Simulation summary

r2SCAN meta-GGA gives the (01-18) face of AgGe<sub>2</sub>SbTe<sub>4</sub> [#166] a surface energy of 0.24 J/m².
DFT-LDA predicts that rhodium ditelluride [#164] has a volume per atom of 22.9 Å³/atom. In the lab, RhTe2 (Pa-3) shows a volume of 22.27 Å³/atom (diffraction).
r2SCAN+rVV10 gives barium fluorotitanate [#166] a shear modulus of 30 GPa and a Young modulus of 77 GPa.
isotropic Eliashberg theory in PBEsol predicts that In<sub>2</sub>SbTe<sub>4</sub> [#166] has an isotropic Eliashberg T<sub>c</sub> of 0.5 K.
r2SCAN meta-GGA gives WTiScC3 [P3m1] a total magnetic moment per atom of 0.00 Bohr magnetons per atom.
anisotropic Eliashberg theory in r2SCAN predicts that A7 elemental phosphorus [#166] has a r2SCAN superconducting critical temperature from the anisotropic Eliashberg equations with any spin–orbit coupling (SOC) correction applied of 1.3 K.
PBEsol, with HSE06's band energies gives tetragonal plumbous oxide a hole transport relaxation time τ<sub>h</sub> of 12 fs, a μ<sub>p</sub> ∥ c (uniaxial crystal) of 18 cm² V⁻¹ s⁻¹, a full-matrix-element hole mobility along the axis where it is largest of 18 cm² V⁻¹ s⁻¹, a magnitude of the Seebeck coefficient at a hole concentration of 10¹⁸ cm⁻³ in that model of 590 uV/K, a hole density-of-states effective mass (HSE06 bands) of 3.97 mₑ and a basal-plane electron mobility (tetragonal, trigonal or hexagonal crystal) of 160 cm² V⁻¹ s⁻¹.
r2SCAN+rVV10 predicts that BiCdBaNa [#216] has a bulk modulus B of 26 GPa.
r2SCAN meta-GGA gives Al<sub>3</sub>BeAs<sub>3</sub>Te [#160] a mass per unit volume of 4.02 g/cm^3, an energy relative to competing phases of 14 meV/atom and a cohesive energy of 3.75 eV per atom.
r2SCAN+rVV10 predicts that the (1-30) face of Al<sub>3</sub>AuFe<sub>3</sub>Cs<sub>4</sub>H<sub>18</sub> [#2] (spin-unpolarized) (remark: may be polar) has a surface energy of 0.28 J/m².
r2SCAN+rVV10 predicts that Sn<sub>2</sub>HgSe<sub>3</sub> [#15] has a mass per unit volume of 6.88 g/cm^3, an energy relative to competing phases of 32 meV/atom and a cohesive energy of 2.98 eV per atom.
r2SCANh predicts that lutetium digermanate [#43] has a theoretical lowest direct bandgap of 5.27 eV, a mass per unit volume of 6.88 g/cm^3 and an energy relative to competing phases of 59 meV/atom.
r2SCAN meta-GGA predicts that Ag2PtO3 [Cm] has a total magnetic moment per atom of 0.00 Bohr magnetons per atom.
r2SCAN meta-GGA gives the (21-30) surface of LuGaO3 [P63/mmc] a surface energy of 1.27 J/m².
r2SCAN with independent particles and r2SCANh's gap predicts that Cd2Sn2GeTe3Se2 [R3m] (gap: own, wavelength: 589, thickness: 500) has a polarization anisotropy of the absorption onset of 0.00 eV, an absorption coefficient at 589 nm of 48.40 per μm, a maximum theoretical power conversion efficiency (PCE) of a solar absorber layer 500 nm thick of 32.0 % and a high-frequency dielectric constant ε<sub>∞</sub> in the independent-particle approximation of 15.86.
r2SCAN meta-GGA gives the (110) face of AlCr<sub>2</sub>Si<sub>3</sub> [#99] a surface energy of 1.56 J/m².
r2SCAN meta-GGA predicts that the (101) face of Ba<sub>2</sub>LiC<sub>3</sub>F [#127] has a surface energy of 0.62 J/m².
linear response in r2SCAN predicts that Ti<sub>3</sub>AlN<sub>4</sub> [#221] has an electron-phonon coupling strength of 0.73.
r2SCAN meta-GGA gives the (0001) face of GaCu<sub>3</sub> [#194] an electron work function of 4.87 eV.
r2SCAN meta-GGA gives hafnium dioxide [#60] a mass per unit volume of 9.51 g/cm^3, an energy relative to competing phases of 27 meV/atom and a cohesive energy of 7.79 eV per atom. When HfO2 (phase not stated) is measured, the density is 10.2 g/cm³ and the cohesive energy is 7.815 eV per atom (heats of formation).
r2SCAN meta-GGA gives the (110) face of cobalt(IV) oxide [#62] a surface energy of 0.88 J/m².
r2SCAN+U predicts that In<sub>2</sub>Cu<sub>2</sub>O<sub>5</sub> [#33] has a mass per unit volume of 6.77 g/cm^3 and an energy relative to competing phases of 10 meV/atom.
r2SCAN+D4 gives the (10-17) face of Bi<sub>2</sub>Po<sub>5</sub> [#166] an electron work function of 4.52 eV.
r2SCAN+rVV10 predicts that Sc<sub>3</sub>Ge<sub>2</sub>SbTe<sub>8</sub> [#8] (remark: without LO-TO splitting) has a highest optical phonon frequency at Γ of 233 cm^-1.
r2SCAN meta-GGA predicts that NiRe<sub>3</sub> [#221] has a total magnetic moment per atom of 0.00 Bohr magnetons per atom.
r2SCAN with the gap of HSE06, with independent particles predicts that SnHf<sub>2</sub>O<sub>6</sub> [#136] has a largest principal value of the long-wavelength refractive index n<sub>∞</sub> of 2.05 and a Wemple–DiDomenico oscillator energy of 10.2 eV.
r2SCAN+U predicts that the (10-1) face of Ni<sub>3</sub>Zn<sub>10</sub>O<sub>16</sub> [#12] (spin-unpolarized) (remark: may be polar) has a surface energy of 1.21 J/m².
HSE06 hybrid DFT gives BaLuYTiO6 [No. 7] a theoretical band gap of 4.78 eV.
Boltzmann equation in r2SCAN+U predicts that NiMgO<sub>2</sub> [#123] (temperature: 300, grain: 20) (remark: without scattering by spins) has an orientation-averaged phonon thermal conductivity at room temperature from r²SCAN+U Boltzmann transport calculations of 45.38 W/m-K, a lattice thermal conductivity along the least conductive direction at room temperature (BTE, r2SCAN+U) of 42.57 W/m-K, a κ<sub>L</sub>,max/κ<sub>L</sub>,min at room temperature from the r²SCAN+U phonon BTE of 1.10 and a κ<sub>l</sub>,avg at room temperature and grain size d = 20 nm from r²SCAN+U of 11.4 W/m-K.
r2SCAN meta-GGA gives GaHf<sub>4</sub>C<sub>2</sub> [#63] a ratio of the second-largest to the largest principal plasma energy of 0.69, a solar absorption efficiency of a flat surface of 52 %, a visible light transmittance of a film 10 nm thick of 33 %, a −ε<sub>1</sub>/ε<sub>2</sub> at 633 nm of 0.00, a reflectivity R(λ = 633 nm) of 43 % and a variation of reflectance R with polarisation at 633 nm of 8 points.
r2SCAN meta-GGA gives Tl2Ti2O7 [P21] a shear modulus of 50 GPa and a Young modulus of 135 GPa.
r2SCAN+rVV10 gives Sn<sub>2</sub>Ag<sub>2</sub>Te<sub>3</sub> [#14] a ΔE<sub>f</sub> of -0.10 eV per atom.